C2H5LiO2 (Pbca): theory against experiment

### Volume
| source | value | notes |
|---|---|---|
| r2SCAN+rVV10 | 7.8 Å³/atom | calculated |
| measured | 8.10 Å³/atom | 295 K, diffraction |